Computed values

At the SevenNet-l3i5+D3(BJ) (machine-learned potential) level, trigonal Te in P3121 shows a volume of 32 Å3/atom. In the lab, it shows a volume of 33.77 Å³/atom (diffraction).

At the WC level, InGaAlP3 in P3m1 shows an average electron effective mass of 0.13 m_e.